[MACE-MPA-0 (machine-learned potential)] Ru7Ga3 in C2/m: volume per atom = 14.1 A^3/atom
[PBEsol] rhombohedral Cr3Mo3Si2 in R-3, under an applied pressure of 7.5 GPa: volume per atom = 12.5 A^3/atom
[HSE06] orthorhombic Sc3Hf2TiIr6 in Cmmm: volume per atom = 16.6 A^3/atom
[PBEsol] trigonal Mg2Pb2SSe3 in P3m1: volume per atom = 30.5 A^3/atom
[PBEsol] Zr5N4 in R-3m, at 15 GPa: volume per atom = 12.3 A^3/atom
[HSE06] B5P2AsSb2 in R3m, R3m order with 25% unlike pairs: volume per atom = 14.4 A^3/atom
[PBEsol] trigonal In2NP in P3m1, P3m1 ordered phase, 25% dissimilar pairs: volume per atom = 20.0 A^3/atom
[PET-OMat-S (machine-learned potential)] orthorhombic CoPt2Cu2Al in Fmm2, under an applied pressure of 3 GPa: volume per atom = 13.7 A^3/atom
[PBEsol] rhombohedral ReB3 in R-3m, -1.5% isotropic strain within the (0001) plane: volume per atom = 8.9 A^3/atom
[r²SCAN] cubic UTi2 in Fd-3m: volume per atom = 18.5 A^3/atom
[HSE03] cubic TiAl3: volume per atom = 15.5 A^3/atom
[PBEsol] orthorhombic Mn2CoAl2B2 in Cmmm: volume per atom = 9.6 A^3/atom
[r²SCAN] tetragonal SrCo3O4 in P4/mmm: volume per atom = 13.5 A^3/atom
[r²SCAN] Ti6ZnGa in Pm-3: volume per atom = 16.1 A^3/atom
[HSE06] hexagonal CsRbPdGe2 in P-6m2: volume per atom = 45.7 A^3/atom
[GFN1-xTB (tight binding)] cubic GeSi5N8 in F-43m: volume per atom = 9.2 A^3/atom
[PBEsol] cubic Ge7Si in P-43m: volume per atom = 22.6 A^3/atom
[GFN1-xTB (tight binding)] karrooite (MgTi2O5), +1.6% isotropic strain within the (010) plane: volume per atom = 10.1 A^3/atom; vs measured: unstrained MgTi2O5 (Cmcm): volume 11.37 Å³/atom (diffraction)
[MACE-MPA-0 (machine-learned potential)] rhombohedral Sc3In3TiSe8 in R-3m: volume per atom = 26.6 A^3/atom
[r2SCAN+rVV10] monoclinic TiNb4 in C2/m: volume per atom = 17.7 A^3/atom
[MACE-MPA-0 (machine-learned potential)] tetragonal In2Ge2O7 in P4_32_12: volume per atom = 12.6 A^3/atom; vs measured: In2Ge2O7 (C2/m): volume 12.54 Å³/atom (diffraction)
[MEAM (force field)] 36H-SiC in P3m1, -2.25% biaxial strain in the (0001) plane: volume per atom = 10.0 A^3/atom; vs measured: unstrained SiC (P3m1): volume 10.33 Å³/atom (diffraction)
[PET-MAD-S 1.6 (machine-learned potential)] tetragonal Nb5Ge3, under an applied pressure of 5 GPa: volume per atom = 16.4 A^3/atom
[r2SCAN+SOC] cubic PdAgZnGa in F-43m: volume per atom = 15.0 A^3/atom
[PBEsol] tetragonal LaRhTl4Si2 in P4/mmm: volume per atom = 23.2 A^3/atom
[rev-vdW-DF2] rhombohedral NbSeS in R-3m: volume per atom = 20.8 A^3/atom
[r²SCAN] trigonal PtNi7Ge4 in P-3m1: volume per atom = 12.0 A^3/atom
[PBEsol] rhombohedral Ga6O in R-3m: volume per atom = 20.4 A^3/atom
[PET-OMat-S (machine-learned potential)] trigonal ScTa6Nb2 in P-3m1, +1% uniaxial strain parallel to [11-20]: volume per atom = 18.8 A^3/atom
[PET-OMat-S (machine-learned potential)] orthorhombic Ti2Ni7 in Fmmm: volume per atom = 11.9 A^3/atom
[PBEsol] trigonal Pb3Hg2Zn3S8 in P3m1: volume per atom = 25.5 A^3/atom
[r²SCAN] MgLi2SiSe4 in I-42m: volume per atom = 23.3 A^3/atom